DFT results

formula; space group; case; method; remark; result; experimental value
Si2N2O; Cmc21; +2% uniaxial strain along [001]; PET-OMat-S+D3(BJ) (machine-learned potential); -; cell volume per atom 12 Å³ per atom; unstrained Si2N2O (Cmc21): volume = 11.76 Å³/atom (diffraction)
RuRhNiAl; F-43m, cubic; -; GGA-PBE; -; magnetic moment per atom 0.4 Bohr magnetons per atom; -
CdSnCl4; C2/m, monoclinic; lattice parameters set to PbSnCl4 values; DFT-LDA; doubtful; harmonic mean of the directional hole effective masses 2.418 m_e; -
Y2PtZn; P4/mmm, tetragonal; -; GGA-PBEsol; -; elastic Debye temperature θD 257.1 K; -
fluorite-type CoSi2; Fm-3m; -; DFT-LDA; -; cell volume per atom 12 Å³ per atom; volume = 12.87 Å³/atom (diffraction)
PdCdInZn; P4mm, tetragonal; -; GGA-PBE; -; "DOS near EF (about ±0.2 eV) 0.269 states/eV per atom; ⟨vF⟩ 9.896 10⁵ m/s"; -
SnPbSeTe; P2_1/m, monoclinic; (100) in-plane biaxial strain of -1.2%; DFT-LDA; doubtful; ΔE vs. the undeformed cell 2.744 meV/atom; -
Au4In7Sb; R3m, rhombohedral; -; SevenNet-0 (machine-learned potential); -; enthalpy of formation -0.2 eV per atom; -
NaInO2; R-3m; -; GGA-PBE; -; calculated lowest direct band-gap energy E_dir 1.971 eV; band gap = 3.9 eV (rhombohedral delafossite, powder, diffuse reflectance spectroscopy)
theta-TaN; P-6m2; -; PW91; -; DOS near EF (about ±0.2 eV) 0.035 states/eV per atom; -
Mg3Y2In3; P-6m2, hexagonal; -; PET-OMat-S (machine-learned potential); -; lowest Γ-point phonon frequency excluding acoustic modes (imaginary reported as negative) -113.6 1/cm; -
ordered MgSn0.5Si0.5N2; I-4, tetragonal; -; PBE0@PBE; -; calculated band-gap energy 4.0 eV; -
A15 Nb3Si; Pm-3n; -; r2SCAN meta-GGA; -; "longitudinal acoustic velocity (polycrystalline average) 6.186 km/s; vt (polycrystal) 3.211 km/s; elastic Debye temperature θD 419.8 K"; Debye temperature = 310 K (A15)
fcc Pd; -; -; GGA-PBE; -; single-crystal elastic constant C44 65.48 GPa; C44 = 71.2 GPa (0 K, low-temperature limit)
ordered RuGe0.5Si0.5; P2_1, monoclinic; under uniaxial strain of +1.5% in the [010] direction; optB86b-vdW; doubtful: the gap is so narrow that the bands may be crossed or inverted; calculated lowest direct band-gap energy E_dir 0.244 eV; unstrained RuGe0.5Si0.5 (alloy, P213): band gap = 0.2 eV (electrical transport)
MgZnO2; Cmmm; -0.8% biaxial strain in the (001) plane; r2SCAN meta-GGA; -; "ΔE vs. the undeformed cell 0.664 meV/atom; mean in-plane stress σ∥ (positive = tensile) -1.040 GPa"; -
ordered PbZr0.5Ti0.5O3; P4mm, tetragonal; (001) in-plane biaxial strain of +1.2%; CHGNet 0.3.0 (machine-learned potential); doubtful: it relaxed to a cell whose proportions differ from the given one's by over 8%; "ΔE vs. the undeformed cell 1.884 meV/atom; mean in-plane stress σ∥ (positive = tensile) 1.305 GPa"; -
Ba3ZrTi2O9; Amm2; -; HSE06+D3(BJ)-ATM; -; calculated band-gap energy 3.6 eV; -
ordered InAl0.5Ga0.5O3; R3, rhombohedral; (0001) in-plane biaxial strain of -1%; PBE+D3; -; effective mass of electrons 0.22 m_e; -
LaTe; P63/mmc; on the lattice of YTe; SCAN; -; calculated band-gap energy 0.0 eV; unstrained LaTe (NaCl type, Fm-3m): band gap = 0 eV (a metal, no gap)
ordered Pd2Ge0.5Si0.5; P-6, hexagonal; -; LAK; -; DOS near EF (about ±0.4 eV) 0.198 states/eV per atom; -
Sn2HfRuO6; P4/mmm, tetragonal; at p = 8 GPa; SevenNet-l3i5 (machine-learned potential); -; cell volume per atom 13 Å³ per atom; -
ordered Hf0.5Zr0.5N; P4/mmm, tetragonal; under uniaxial strain of -1% in the [100] direction; LAK; -; "DOS near EF (about ±0.2 eV) 0.311 states/eV per atom; ⟨vF⟩ 10.09 10⁵ m/s; ΔE vs. the undeformed cell 1.438 meV/atom; uniaxial normal stress (compression negative) -3.431 GPa"; -
Co2Cu3Al2; R3m, rhombohedral; -; PET-OMat-S (machine-learned potential); -; lowest Γ-point phonon frequency excluding acoustic modes (imaginary reported as negative) 59.66 1/cm; -
ordered CdS0.25Se0.5Te0.25; P3m1, trigonal; -; SevenNet-0 (machine-learned potential); -; enthalpy of formation -0.6 eV per atom; -
TiGeSi2N4O2; P1; -1% uniaxial strain along [010]; PET-OMAD-S (machine-learned potential); -; "ΔE vs. the undeformed cell 0.633 meV/atom; uniaxial normal stress (compression negative) -1.482 GPa"; -
orthorhombic RuTe2; -; -; DFT-LDA; without LO-TO splitting; top zone-centre optical mode 251 1/cm; RuTe2 (Pa-3): highest zone-centre phonon = 247 cm⁻¹ (single crystal, 80 K, far-infrared reflectance peak)
ZnInAlO4; Imma; -; HSE06@PBE; -; calculated lowest direct band-gap energy E_dir 3.528 eV; -
AuSbTe2; R3m, rhombohedral; (0001) in-plane biaxial strain of -1%; GGA-PBE; -; out-of-plane strain normal to (0001) 1.494 %; -
PtNiSi2; Pmn2_1, orthorhombic; under uniaxial strain of +2.4% in the [100] direction; PET-OMat-S (machine-learned potential); -; cell volume per atom 14 Å³ per atom; -
AlB5N6; Amm2; at 6 GPa; rev-vdW-DF2; -; effective mass of electrons 0.46 m_e; -
ordered TaHf0.5Ti0.5O4; Immm, orthorhombic; -; MACE-MPA-0 (machine-learned potential); -; "arithmetic mean of the Voigt and Reuss shear moduli 76.66 GPa; modulus of elasticity (Hill average) 204.2 GPa"; -